Crystal  Symmetry  Case  Method  Remark  Result  expt.
C3 Si3 Sn2  P3m1  pressurized to 2 GPa  optB86b-vdW  -  DOS within ~0.2 eV of E_F 0.084 states/eV per atom  -
NbW3S8  P-6m2  at 1 GPa  optB88-vdW  -  computed E_gap 0.00 eV  -
Cd1 Hg1 Se2  P3m1  -  optB88-vdW  -  frequency of the lowest Γ-point optical mode (negative values denote imaginary frequencies) 25.79 cm-1  -
Fe2C  Pnnm  spins ferromagnetic  MS2  doubtful: it includes the strain energy of another functional's geometry  formation energy per atom 0.24 eV/atom  Fe2C (phase not stated): formation enthalpy 0.0712 eV/atom (298 K)
orthorhombic PtSi  Pnma  -  rev-vdW-DF2  -  DOS within ~0.2 eV of E_F 0.240 states/eV per atom  -
Mo4 Se1 Te7  P3m1  -  rVV10  -  frequency of the lowest Γ-point optical mode (negative values denote imaginary frequencies) 15.43 cm-1  -
Ag1 Te2 Y1  P-42_1m  -  r²SCAN  -  computed smallest valence-to-conduction band gap at the same k-point 1.141 eV  -
Al1 Ge1 In1  P6_3/mmc  pressurized to 6 GPa  GGA-PBEsol  doubtful  DOS within ~0.2 eV of E_F 0.427 states/eV per atom  -
C2 Ge1 O6  C222  -  HSE  -  computed E_gap 6.08 eV  -
YNi2P2C  I4/mmm  -  SCAN  -  DOS within ~0.2 eV of E_F 0.486 states/eV per atom  -
In5P3As2  R3m  -  SevenNet-l3i5 (machine-learned potential)  -  Voigt–Reuss–Hill shear modulus 27.83 GPa; E_Hill 71.12 GPa; elastic stiffness coefficient c11 92.81 GPa; elastic stiffness coefficient c12 35.47 GPa; elastic stiffness coefficient c13 30.83 GPa; elastic stiffness coefficient c33 99.82 GPa  -
wurtzite-derived ZnSiN2  -  -  GLLB-SC  doubtful  m_h* (harmonic average over directions) 1.410 m0  -
C2 Hf1 Si1  P3m1  (0001) plane strained biaxially by +3%  GGA-PBE  doubtful  CBM effective mass 0.63 m0  -
Ga4 O8 Sn1  C2/m  -  GGA-PBE  -  formation energy per atom -1.80 eV/atom  -
Ge1 Pd1 Ta1  P-62m  -  GGA-PBEsol  doubtful: it includes the strain energy of another functional's geometry  formation energy per atom -0.33 eV/atom  -
layered LiCoO2  -  (0001) plane strained biaxially by +2%  GGA-PBE  -  strain along the (0001) plane normal -1.172 %  -
La1 Na1 O1 S1  P4/nmm  -  GGA-PBEsol  -  formation energy per atom -2.34 eV/atom  -
hexagonal CuSe  -  ε_[0001] = +2.4%, uniaxial  GGA-PBEsol  -  volume 19.9 Å³/atom  unstrained CuSe (P63/mmc): volume 19.31 Å³/atom (diffraction)
δ-WN  P-6m2  -  SCAN  -  volume 10.1 Å³/atom  volume 10.23 Å³/atom (diffraction)
Al2 Ga3 In1 P6  R3  ε_[1-100] = +0.5%, uniaxial  GGA-PBEsol  -  volume 21.1 Å³/atom  -
Ag1 Cl4 Sb1  C2/m  -  vdW-DF-cx  -  CBM effective mass 0.80 m0  -
t-ZrO2  -  -  HSE  -  computed E_gap 5.71 eV  band gap 5.8 eV (tetragonal)
Ba2 O6 Sn1 Ti1  Fm-3m  pressurized to 3 GPa  r²SCAN  -  volume 13.2 Å³/atom  -
P4 Sn3  P6_3/m  -  PET-MAD-S 1.6 (machine-learned potential)  without LO-TO splitting  top zone-centre optical mode 381 cm-1  -
La2FeAlO6  P4/mmm  at 6 GPa  GGA-PBE  -  relative volume change -2.907 %  -
Nb2 O5  Pmmn  ε_[001] = -1%, uniaxial  GGA-PBEsol  -  E_strain 1.039 meV atom⁻¹; applied uniaxial stress (σ > 0 for tension) -2.536 GPa  -
Al2 C2 Hf1 Ti3  P3m1  -  r²SCAN  -  D_calc 5.703 g cm⁻³; ⟨d_NN⟩ 2.325 Å; unit cell dimension a 3.115 Å; c 13.86 Å; ⟨d⟩ from the Ti site to its 3 NNs 2.122 Å  -
Cd1 O2 Sn1  P2_1/m  pressurized to 12 GPa  HSE06@PBE  -  computed smallest valence-to-conduction band gap at the same k-point 0.998 eV  -
Al2 As4 B1 Ga1  Cm  ε_[100] = +2.4%, uniaxial  LDA  -  CBM effective mass 0.21 m0  -
Al1 As1 In1 Sb1  R3m  pressurized to 1 GPa  GGA-PBE  -  volume 29.1 Å³/atom  -
Cr1 F7 K3  P4/mbm  ferromagnetic configuration  HSE  -  net spin moment 0.18 Bohr magnetons per atom  -
tetragonal PbTiO3  -  ε_[110] = +1.5%, uniaxial  GGA-PBEsol  -  E_strain 1.605 meV atom⁻¹; applied uniaxial stress (σ > 0 for tension) 2.678 GPa  -